{"compound": "Ag2 Bi2 Na3 Rb1", "space_group": "Pm", "method": "LC-ωPBE", "remark": "without LO-TO splitting", "top zone-centre optical mode [cm-1]": 192}
{"compound": "Li1 P1 Sn1", "space_group": "P3m1", "method": "vdW-DF-C09", "remark": "without LO-TO splitting", "top zone-centre optical mode [cm-1]": 299}
{"compound": "Al4 As2 Ga1 P3", "space_group": "R3m", "method": "GGA-PBEsol", "remark": "without LO-TO splitting", "top zone-centre optical mode [cm-1]": 451}
{"compound": "Cu1 Sn1 Zr1", "space_group": "P63mc", "system": "+1.5% biaxial strain in the (0001) plane", "method": "LDA", "remark": "without LO-TO splitting", "top zone-centre optical mode [cm-1]": 206}
{"compound": "Al1 Ga1 Te2", "space_group": "Pnma", "method": "GGA-PBEsol", "remark": "without LO-TO splitting", "top zone-centre optical mode [cm-1]": 343}
{"compound": "I2 Nb1 Se2", "space_group": "C2/m", "method": "r2SCAN+D3(BJ)", "remark": "without LO-TO splitting", "top zone-centre optical mode [cm-1]": 341}
{"compound": "Sr2CdI6", "space_group": "P-31m", "system": "at 1.5 GPa", "method": "LDA", "remark": "without LO-TO splitting", "top zone-centre optical mode [cm-1]": 161}
{"compound": "aluminium sulfide", "space_group": "C2/m", "method": "r2SCAN+D3(BJ)", "remark": "without LO-TO splitting", "top zone-centre optical mode [cm-1]": 549}
{"compound": "NiAs-type niobium monosulfide", "system": "-2% uniaxial strain along [1-100]", "method": "GGA-PBEsol", "remark": "without LO-TO splitting", "top zone-centre optical mode [cm-1]": 400}
{"compound": "Br4 I2 K2 Te1", "space_group": "I4/m", "system": "on the lattice of Rb2TeBr4I2", "method": "GGA-PBEsol", "remark": "without LO-TO splitting", "top zone-centre optical mode [cm-1]": 180}
{"compound": "Au1 In1 Ni1 Pd1", "space_group": "Pmmm", "system": "-2% biaxial strain in the (001) plane", "method": "HSE", "remark": "without LO-TO splitting", "top zone-centre optical mode [cm-1]": 208}
{"compound": "strontium gallate", "space_group": "Pnma", "method": "r2SCAN+D3(BJ)-ATM", "remark": "without LO-TO splitting", "top zone-centre optical mode [cm-1]": 641}
{"compound": "Au2 Cr1 O2", "space_group": "P-3m1", "system": "-0.5% biaxial strain in the (0001) plane", "method": "HSE", "remark": "without LO-TO splitting", "top zone-centre optical mode [cm-1]": 606}
{"compound": "Li1 Na1 S4 Ta2", "space_group": "P-3m1", "system": "-1% biaxial strain in the (0001) plane", "method": "GGA-PBEsol", "remark": "without LO-TO splitting", "top zone-centre optical mode [cm-1]": 440}
{"compound": "Hg1 Li2 Se1 Sn1 Te3", "space_group": "Cm", "system": "+2.4% uniaxial strain along [010], other dimensions held", "method": "GGA-PBEsol", "remark": "without LO-TO splitting", "top zone-centre optical mode [cm-1]": 353}
{"compound": "Ba2HfSe4", "space_group": "I4/mmm", "system": "+0.5% biaxial strain in the (001) plane", "method": "GGA-PBEsol", "remark": "without LO-TO splitting", "top zone-centre optical mode [cm-1]": 235}
{"compound": "MAX-phase Mo2GaC", "system": "+2% uniaxial strain along [1-100], other dimensions held", "method": "r²SCAN", "remark": "without LO-TO splitting", "top zone-centre optical mode [cm-1]": 594}
{"compound": "2H-cuprous aluminate", "system": "-4.5% uniaxial strain along [1-100]", "experiment": "unstrained CuAlO2 (delafossite, R-3m): highest zone-centre phonon = 767 cm⁻¹ (powder, Raman spectroscopy)", "method": "GGA-PBEsol", "remark": "without LO-TO splitting", "top zone-centre optical mode [cm-1]": 862}
{"compound": "HfAuCu4", "space_group": "F-43m", "system": "+1% biaxial strain in the (001) plane", "method": "PET-OMat-S (machine-learned potential)", "remark": "without LO-TO splitting", "top zone-centre optical mode [cm-1]": 327}
{"compound": "Ti2N", "space_group": "P-3m1", "system": "on the lattice of Hf2N", "method": "GGA-PBEsol", "remark": "without LO-TO splitting", "top zone-centre optical mode [cm-1]": 480}
{"compound": "SiS", "space_group": "Cmc21", "system": "+2% biaxial strain in the (010) plane", "method": "LDA", "remark": "doubtful: the cell's symmetry or starting geometry may have kept it from a lower structure; without LO-TO splitting", "top zone-centre optical mode [cm-1]": 576}
{"compound": "AlIn3N4", "space_group": "P-43m", "method": "HSE", "remark": "without LO-TO splitting", "top zone-centre optical mode [cm-1]": 653}
{"compound": "BeZnTe2", "space_group": "P3m1", "system": "-2.25% biaxial strain in the (0001) plane", "method": "GGA-PBEsol", "remark": "without LO-TO splitting", "top zone-centre optical mode [cm-1]": 473}
{"compound": "Se2 Te1", "space_group": "P41212", "method": "r²SCAN", "remark": "without LO-TO splitting", "top zone-centre optical mode [cm-1]": 206}
{"compound": "fluorite-type PtSn2", "space_group": "Fm-3m", "method": "r²SCAN", "remark": "without LO-TO splitting", "top zone-centre optical mode [cm-1]": 142}
{"compound": "barium aluminum tantalate", "space_group": "P4/mmm", "method": "PET-OMAD-S (machine-learned potential)", "remark": "without LO-TO splitting", "top zone-centre optical mode [cm-1]": 693}
{"compound": "In2 N4 Sc1 Y1", "space_group": "C2/m", "method": "r²SCAN", "remark": "without LO-TO splitting", "top zone-centre optical mode [cm-1]": 595}
{"compound": "1T-vanadium diselenide", "system": "+1.6% biaxial strain in the (0001) plane", "method": "LDA", "remark": "without LO-TO splitting", "top zone-centre optical mode [cm-1]": 345}
{"compound": "cesium tantalate", "space_group": "Cmmm", "method": "SevenNet-0+D3(BJ) (machine-learned potential)", "remark": "without LO-TO splitting", "top zone-centre optical mode [cm-1]": 703}
{"compound": "At2 K1 Li1 Se6", "space_group": "R3", "method": "GGA-PBEsol", "remark": "without LO-TO splitting", "top zone-centre optical mode [cm-1]": 351}
{"compound": "epsilon-indium monoselenide", "system": "+3.38% shear strain between [1-100] and [0001]", "experiment": "unstrained InSe (P-6m2): highest zone-centre phonon = 226 cm⁻¹ (Raman scattering)", "method": "HSE06+D3", "remark": "without LO-TO splitting", "top zone-centre optical mode [cm-1]": 230}
{"compound": "molybdenum diphosphide", "space_group": "C2/m", "system": "+1.5% biaxial strain in the (001) plane", "method": "GGA-PBEsol", "remark": "without LO-TO splitting", "top zone-centre optical mode [cm-1]": 456}